Simulation summary

Compound	Space group	Case	Functional	Remark	Result	lab value
ZrCo2	Fd-3m	+1% biaxial strain in the (001) plane	r2SCAN meta-GGA	-	mean atomic volume 13.5 Å3/atom	unstrained ZrCo2 (Fd-3m): volume 13.89 Å³/atom (diffraction)
monoclinic HfO2	P21/c	at 3 GPa	DFT (PBEsol)	-	m_e* 1.18 m_e	-
TiAlSb₂	P4̄m2	-	DFT (PBE)	-	bare c-axis plasma frequency ω_p,c 1.430 eV; orientation-averaged ρλ product 36.46 10⁻¹⁶ Ω m²; ab-plane ρ × λ 32.34 10⁻¹⁶ Ω m²; (ρλ)_c 48.95 10⁻¹⁶ Ω m²	-
NaTlO	Pnma	pressure: 8 GPa	DFT (PBE)	-	reciprocal of the direction-averaged inverse hole effective mass 1.012 m_e	-
SnSiO₄	F4̄3m	pressure: 1 GPa	RPBE	-	computed E_g 3.15 eV	-
CaZrPd₄P₄	C2/m	+0.5% biaxial strain parallel to (100)	r2SCAN meta-GGA	-	mean atomic volume 16.1 Å3/atom	-
L10 AuCu	P4/mmm	-	DFT (PBEsol)	-	density of states within about 0.2 eV of the Fermi energy 0.293 states/eV per atom; Drude plasma energy ħω_p averaged over directions 8.841 eV; ħω_p,ab 8.979 eV; bare c-axis plasma frequency ω_p,c 8.559 eV; orientation-averaged ρλ product 7.743 10⁻¹⁶ Ω m²; ab-plane ρ × λ 7.359 10⁻¹⁶ Ω m²	-
Gd4Ni13C4	Cmmm	-	PBE+U	-	formation energy -0.30 eV per atom	-
ZrSi2N4	Cc	-	PBE0@PBE	-	computed E_g 3.80 eV	-
CdMnO₂	C2/m	uniaxial strain ∥ [100]: -0.8%	PET-OMat-S (machine-learned potential)	-	mean atomic volume 12.5 Å3/atom	-
HfZrTiN₃	P3m1	uniaxial strain ∥ [0001]: -2%	PET-MAD-S 1.6 (machine-learned potential)	-	E(ε) − E(0) 3.910 meV/atom; σ_uniaxial (tensile > 0) -5.637 GPa	-
In₃BAs₄	Pm	-	PET-OMat-S (machine-learned potential)	-	bulk modulus B 55 GPa	-
W2MoReSe8	P3m1	at 8 GPa	PBE+D3(BJ)	-	dilatation ΔV/V -9.799 %	-
TiGeO4	Pmmm	-	DFT (PBE)	-	formation energy -2.32 eV per atom	-
rock-salt ZrN	Fm-3m	-	DFT (PBE)	-	bulk modulus B 249 GPa	bulk modulus 249 GPa (cubic rocksalt)
SrCaTi₂O₆	I4̄2m	under +1.5% shear between [100] and [001]	B3LYP	-	computed smallest direct gap 4.125 eV	-
GeSiO4	P1	C2 order with 75% unlike pairs	SCAN	doubtful: it includes the strain energy of another functional's geometry	ΔE vs. P21 order -1.510 meV/atom	-
PbSiN2	P3m1	+0.5% biaxial strain in the (0001) plane	r2SCAN+rVV10	-	reciprocal of the direction-averaged inverse hole effective mass 0.469 m_e; E(ε) − E(0) 0.849 meV/atom; direction-averaged in-plane stress σ_ip (positive for tension) 1.777 GPa	-
ZnSnS₂	P4mm	-	rev-vdW-DF2	-	formation energy -0.40 eV per atom	-
scandium tantalate	Cmmm	-	r2SCAN meta-GGA	-	lattice parameter a 6.675 Å; unit cell dimension b 6.870 Å; c-axis length 3.127 Å; crystallographic density D_x 6.714 g/cc; nearest-neighbor distance averaged over all atoms 2.000 Å	-
HoDy₄Ni₂Bi	I4/mcm	-	DFT (PBE)	-	lattice parameter a 7.676 Å; c-axis length 13.50 Å	-
Pb₅S₂Se₃	Immm	pressure: 0.5 GPa	rev-vdW-DF2	-	computed smallest direct gap 0.198 eV	-
Li3As	Fm-3m	-	SCAN	doubtful: the result may have an error that comes from the set-up or the analysis	C11 101.7 GPa; C12 43.53 GPa; C44 -46.21 GPa	-
TiMoSi₂	Pmm2	-0.75% biaxial strain parallel to (001)	MACE-MPA-0 (machine-learned potential)	doubtful: it relaxed to a cell whose proportions differ from the given one's by over 8%	mean atomic volume 14.2 Å3/atom	-
Ga₅Al₃As₈	P3m1	P3m1 ordering, 25% unlike pairs	PET-MAD-S 1.6 (machine-learned potential)	-	formation energy -0.50 eV per atom	-
CuGe₂Zn₃O₆	P4mm	-	DFT (PBE)	doubtful: it includes the strain energy of another functional's geometry	formation energy -0.92 eV per atom	-
HfZr₃Se₈	I4̄2m	-	SevenNet-0+D3(BJ) (machine-learned potential)	-	mean atomic volume 23.1 Å3/atom	-
GeSSe	P2₁/m	-	r2SCAN+D3(BJ)	-	crystallographic density D_x 4.770 g/cc; nearest-neighbor distance averaged over all atoms 2.440 Å; lattice parameter a 6.027 Å; unit cell dimension b 3.506 Å; c-axis length 6.052 Å; cell angle beta (conventional cell) 90.67 degrees	GeSSe (β): density 3.6 g/cm³ (after shock compression)
Sc₃TlN	Pm3̄m	-	DFT (PBE)	-	electronic density of states at the Fermi level N(E_F) 0.478 states/eV per atom; VRH shear modulus G 78.63 GPa; VRH-averaged elastic modulus E 188.6 GPa; C11 206.9 GPa; C12 53.37 GPa; C44 79.90 GPa	-
HfZrVN₃	I4mm	-	MACE-MPA-0 (machine-learned potential)	without LO-TO splitting	top zone-centre optical mode 586 1/cm	-
InGaN₂	P3m1	+3% biaxial strain parallel to (112̄0)	PET-OMAD-S (machine-learned potential)	-	mean atomic volume 14.0 Å3/atom	-
Ag2TaNbO6	R3	-	DFT (PBEsol)	-	m_e* 0.59 m_e	-